First-principles data

With rev-vdW-DF2, we obtain for NbSn2S2Se4 (space group P3m1) a computed E_gap of 0.0 eV.
Calculations on LiScBi2O6 (space group R3, No. 146) with r2SCAN yield a computed E_gap of 1.3 eV.
With PBEsol, we obtain for Y2SO6 (space group I-42m) a computed E_gap of 5.2 eV.
With r2SCANh, we obtain for CaHfPb2O6 (space group P4mm) (on the lattice of BaHfPb2O6) a computed E_gap of 2.0 eV.
Calculations on La3Au2 (space group P4/mbm, No. 127) with LDA (VWN) yield a computed E_gap of 0.0 eV.
With PBEsol+DMFT, we obtain for TiSn3S7Se (space group R3m, No. 160) a computed E_gap of 0.7 eV.
Experimentally, unstrained MgCu2O3 (Pmmn) has a band gap of 1.0 eV. Calculations on MgCu2O3 (space group Pmmn) (+3% shear strain between [100] and [001]) with r2SCAN yield a computed E_gap of 0.0 eV.
Calculations on PbAuBiSe3 (space group P21/m, No. 11) with HSE06 yield a computed E_gap of 0.0 eV.